First-principles data

[r2SCAN] MnCu4Zn7 (P-1): D(E_F) = 0.27 per eV per atom
[r2SCAN] Cu₃Nb(PO₄)₄ (Pm): spin polarization of the current = 100 %
[r2SCAN] TaFeNiIr (Pmmm): plasma frequency = 3.98 eV, Fermi velocity v_F (rms) = 4.68 ×10⁵ m/s, ρλ = 16.0 ×10⁻¹⁶ Ω m², plasma frequency along the direction where it is lowest = 3.87 eV, plasma frequency along the direction where it is highest = 4.14 eV, figure of merit ρλ along the optimal transport axis = 14.2 ×10⁻¹⁶ Ω m²
[GW (G0W0@r²SCAN)] wollastonite-type CaGeO₃: calculated direct band gap = 6.73 eV, Z factor at the valence band edge = 0.78, Z_CBM = 0.85, calculated E_g (with SOC) = 6.58 eV, calculated E_g^dir (with SOC) = 6.73 eV
[r²SCAN+rVV10] C₁₁H₈N₂OPbS (P-1): first-neighbor distance r(H–C) = 1.08 Å, first-neighbor distance r(N–C) = 1.18 Å, first-neighbor distance r(C–O) = 1.32 Å, smallest carbon–carbon separation d_min = 1.37 Å, first-neighbor distance r(C–S) = 1.62 Å, first-neighbor distance r(Pb–O) = 2.30 Å
[r2SCAN] Ta3Si (Pnma): ε_2^inter(0.5 eV) = 70, ε_2^inter(0.75 eV) = 52, ε_2^inter(1 eV) = 47, ε_2^inter(1.25 eV) = 36, ε_2^inter(1.5 eV) = 29, ε_2^inter(2 eV) = 24
[r²SCAN+rVV10] C₆H₈CdCl₂N₂ (P2₁/m): atomic volume = 11 Å3/atom [expt.: volume 11.86 Å³/atom (293 K, diffraction)]
[r2SCAN] CaTa₂O(P₄O₁₃)(P₂O₇) (C2/m): first-neighbor distance r(P–O) = 1.47 Å, first-neighbor distance r(Ta–O) = 1.74 Å, first-neighbor distance r(Ca–O) = 2.28 Å